DFT results

When PbCoGeO4 (space group P63) is calculated with r²SCAN+U, the volume per atom is 15 A^3/atom.
We ran r²SCAN+rVV10 on SmOBr (space group No. 129) and found that its volume per atom is 20 A^3/atom. Experimentally, it has a volume of 20.50 Å³/atom (diffraction).
When Ra3AlN3 (space group No. 176) is calculated with r²SCAN, the volume per atom is 26 A^3/atom.
When Gd3BiO3 (space group No. 12) is calculated with r²SCAN, the volume per atom is 20 A^3/atom.
When LiNiO2 (space group Pmmn) is calculated with r²SCAN+U, the volume per atom is 8 A^3/atom.
We ran r²SCAN on Sc3Zr5Ti (space group No. 189) and found that its volume per atom is 22 A^3/atom.
We ran r²SCAN on Ti2Fe2Ir2ZnSi (space group No. 115) and found that its volume per atom is 13 A^3/atom.
When LaInN2 (space group No. 122) is calculated with r²SCAN, the volume per atom is 19 A^3/atom.
We ran r²SCAN on Zn2SiS2 (space group No. 160) and found that its volume per atom is 20 A^3/atom.
When Cs2AgSbTe4 (space group Fddd) is calculated with r²SCAN+rVV10, the volume per atom is 40 A^3/atom.
When LaAgHf2N4 (space group No. 164) is calculated with r²SCAN, the volume per atom is 15 A^3/atom.
We ran r²SCAN+rVV10 on SnTe2 (space group No. 164) and found that its volume per atom is 32 A^3/atom.
We ran GGA-PBEsol on BaTaN2 (space group No. 129) and found that its volume per atom is 17 A^3/atom.
We ran r²SCAN on V3Cr3GaGe (space group No. 206) and found that its volume per atom is 13 A^3/atom.
We ran r²SCAN on Fe2NiH (space group I4/mmm) and found that its volume per atom is 9 A^3/atom.
We ran r²SCAN on SrCaIn4As4 (space group No. 164) and found that its volume per atom is 28 A^3/atom.